Computed values

## macedonite (PTO)
LAK results
mean atomic volume: 14 Å^3/atom
expt.: volume = 12.68 Å³/atom (298 K, diffraction)

## La3CuGeSe7 [#173]
r2SCAN meta-GGA results
mean atomic volume: 26 Å^3/atom
expt.: volume = 25.46 Å³/atom (diffraction)

## tetragonal thallium monoselenide
B3LYP results
mean atomic volume: 33 Å^3/atom
expt.: volume = 28.02 Å³/atom (diffraction)

## orthorhombic ZnSb [Pbca]
r2SCAN0 results
mean atomic volume: 24 Å^3/atom
expt.: volume = 24.41 Å³/atom (diffraction)

## A15 Nb3Au
vdW-DF-cx results
mean atomic volume: 17 Å^3/atom
expt.: volume = 17.73 Å³/atom (diffraction)

## MnSn2 [I4/mcm]
MS2 results
mean atomic volume: 20 Å^3/atom
expt.: volume = 19.94 Å³/atom (157 K, diffraction)

## CrSi [P213]
DFT (PBE) results
mean atomic volume: 12 Å^3/atom
expt.: volume = 12.33 Å³/atom (diffraction)

## EuZnGeS4 [#70]
DFT (PBE) results
mean atomic volume: 23 Å^3/atom
expt.: volume = 23.04 Å³/atom (296 K, diffraction)